Computed values

- intermetallic CoPtAl₂ in P4/mmm: PBEsol magnetic moment 0.2 μB per atom
- intermetallic KEuPd₅Ag₅ in Cmm2: r2SCAN largest spin moment on one atom 6.786 μB
- aluminum antimonide AlSb: PBE (remark: without LO-TO splitting) highest zone-center phonon 304 cm⁻¹; vs measured: highest zone-centre phonon 319 cm⁻¹ (infrared reststrahlen reflectivity)
- KNaBi₂Hf₄O₁₂ in Pmm2, +1% biaxial strain in the (100) plane: PBEsol lattice constant a 5.685 Å, lattice constant b 8.290 Å, lattice constant c 5.949 Å, density 8.210 g/cm³, mean distance to the nearest neighbour 2.107 Å, shortest distance from O to its first shell of neighbours 2.012 Å